Computed values

* CdBe<sub>4</sub>S<sub>3</sub>Se<sub>2</sub> (R3m), (11-20)-oriented surface, 5.4 Å film: HSE06 IP 6.75 eV
* ordered SnS<sub>0.5</sub>Se<sub>1.5</sub> (P2<sub>1</sub>/m), isolated sheet, 2 layers: rev-vdW-DF2 IP 6.12 eV
* cubic cadmium telluride, (110)-oriented surface, 4.7 Å film: HSE06@PBE IP 5.84 eV [measured: ionisation energy 5.78 eV ((110) face)]
* Cu5Zn (P-3m1), (10-10) surface, 8.8 Å film: BLYP (remark: doubtful) near-Fermi-level density of states (DOS, window half-width ≈ 0.2 eV) 0.281 states/eV per atom
* tetragonal Al₂GaInN₄ (I-4), (100) surface plane, 9.1 Å film: PBEsol conduction band minimum below the vacuum level 4.33 eV
* ordered Sn<sub>0.5</sub>Si<sub>0.5</sub>O<sub>2</sub> (Cmmm), (010)-oriented surface, 9.7 Å film: HSE06@PBE IP 8.30 eV
* Ga2TeSe (P3m1): rev-vdW-DF2 calculated energy separation between the highest filled and lowest empty states 0.131 eV
* PtSeTe, isolated sheet: PBEsol (remark: doubtful) conduction band minimum below the vacuum level 4.61 eV
* LuLaTe<sub>6</sub>, Se on the Te site (Se<sub>Te</sub>) (next to 1 La and 4 Lu) in a sheet, under +2.4% of biaxial strain in its plane, 16.7% Se: revPBE (remark: doubtful) near-Fermi-level density of states (DOS, window half-width ≈ 0.4 eV) 0.308 states/eV per atom
* tin dioxide (SnO<sub>2</sub>) (P3<sub>1</sub>21), (0001)-oriented surface, 8.3 Å film: PBEsol IP 7.42 eV [measured: SnO2 (P42/mnm): ionisation energy 7.9 eV]
* CuPt-ordered Ga<sub>0.5</sub>Al<sub>0.5</sub>As (R3m), (11-20)-oriented surface, 4.1 Å film: PBE+D3(BJ) (remark: doubtful: it includes the strain energy of another functional's geometry) surface energy 0.72 J m-2
* bcc iron (Im-3m): PBE near-Fermi-level density of states (DOS, window half-width ≈ 0.4 eV) 0.922 states/eV per atom, spin polarisation near the Fermi level 36.45 %, largest on-site spin moment 2.138 μ_B [measured: ordered moment 2.175 μB (α, for Fe, 300 K, spin moment)]
* ordered PbSe<sub>0.75</sub>S<sub>0.25</sub> (Pm-3m), In on the Pb site (In<sub>Pb</sub>) (next to 6 Se), 1 in 16: PBEsol cell length a 6.031 Å, mean dopant-site bond length (CN = 6) 2.944 Å, volume change per atom -0.886 %
* CsCrS2 (R-3m), (11-20) surface, 7.3 Å film: PBEsol IP 2.70 eV
* Mg<sub>6</sub>GaSb (Pmm2), Si on the Sb site (Si<sub>Sb</sub>), 1 in 4: r2SCAN+D3(BJ) (remark: doubtful: it includes the strain energy of another functional's geometry) substitutional energy 0.67 eV
* ZrSnO<sub>4</sub> (I4<sub>1</sub>/a): PBE average volume per atom 11.8 Å³/atom
* H<sub>2</sub>Cd<sub>2</sub>O<sub>2</sub>BrCl (P3m1), (11-20)-oriented surface, 9.2 Å film: PBEsol conduction band minimum below the vacuum level 4.21 eV
* In2Ga3N5 (R3m), neutral Ga-on-In antisite (site 1 of 2), 30-atom cell, from the pure elements: PBE (remark: doubtful: it includes the strain energy of another functional's geometry) defect formation enthalpy ΔH<sub>f</sub> -1.82 eV
* MoN (I4/mmm): LDA formation enthalpy -0.69 eV/atom [measured: MoN (phase not stated): formation enthalpy -17 kcal/mol, or -0.369 eV/atom]
* Li<sub>2</sub>AgSn (Fm-3m), (110)-oriented surface, 8.9 Å film: LDA (remark: doubtful) separation of the closest pair of atoms 2.771 Å
* ordered Sn<sub>0.5</sub>Ge<sub>0.5</sub>O<sub>2</sub> (P2<sub>1</sub>2<sub>1</sub>2), (010)-oriented surface, 10.2 Å film: HSE06@PBE calculated energy gap 2.94 eV
* ordered Cd<sub>0.25</sub>Mg<sub>0.75</sub>O (Amm2): LDA m<sub>e</sub>* 0.30 m0
* Ni2SiO4 (Fd-3m), Ga substituting for Si, 25% Ga: PBEsol calculated maximum gap around the Fermi energy 0.376 eV
* CsCl-type iron monoaluminide, (110)-oriented surface, 10.2 Å film: LDA near-Fermi-level density of states (DOS, window half-width ≈ 0.2 eV) 1.066 states/eV per atom, spin polarisation near the Fermi level -56.52 %, largest on-site spin moment 1.763 μ_B
* Pb<sub>3</sub>CSe (P3m1), isolated sheet, 1 layer: PBE (remark: doubtful) work function 3.30 eV
* SnPtSe4 (C2/m), sheet, 1 layer: optB88-vdW (remark: doubtful: it includes the strain energy of another functional's geometry) formation enthalpy -0.28 eV/atom
* ordered In<sub>1.5</sub>Ga<sub>0.5</sub>O<sub>3</sub> (R3), Cl on the O site (Cl<sub>O</sub>) (site 2 of 2), 1 in 24: PBE substitutional energy 3.16 eV
* Nb3VS4Se4, sheet: PBE average nearest-neighbor distance 2.480 Å, z<sub>max</sub> − z<sub>min</sub> of the atomic positions 3.232 Å, cell length a 6.821 Å, average distance from V to its 6 nearest neighbors 2.479 Å, average distance from Nb to its 6 nearest neighbors 2.540 Å
* HfZr<sub>2</sub>TiO<sub>8</sub> (P-42m): MACE-MPA-0 (machine-learned potential) Zr<sub>3</sub>TiO<sub>8</sub>–Hf<sub>3</sub>TiO<sub>8</sub> mixing energy (P-43m endmembers as reference) 0.877 meV atom⁻¹
* 2H-niobium disulfide (P6<sub>3</sub>/mmc), isolated sheet, 1 layer: r2SCAN+D3(BJ) formation enthalpy -1.19 eV/atom
* GaAlNP (P222<sub>1</sub>): LDA (remark: doubtful) near-Fermi-level density of states (DOS, window half-width ≈ 0.4 eV) 0.058 states/eV per atom
* 2H-silicon carbide, (10-10)-oriented surface, 10.7 Å film, hydrogen-capped: PBE0@PBE calculated minimum direct band gap 4.737 eV [measured: bulk SiC (3C, F-43m): smallest direct gap 6.0 eV (298 K)]